First-principles data

Calculations on delafossite CuInO2 (+1.6% (11-20) biaxial strain) with DFT-LDA yield a calculated smallest direct gap of 0.540 eV. With PET-OMAD-S (machine-learned potential), we obtain for orthorhombic HfSi [Cmmm] a volume per atom of 17 A^3/atom. In the lab, HfSi (Pnma) shows a volume of 16.97 Å³/atom (diffraction). Calculations on monoclinic AgLi7O4 [P2/m] with MACE-MPA-0 (machine-learned potential) yield a formation energy of -1.5 eV per atom. With MACE-MPA-0 (machine-learned potential), we obtain for monoclinic ordered Na0.5Li0.5VSe2 [P2/m] (+0.75% axial strain in the [001] direction) a volume per atom of 20 A^3/atom.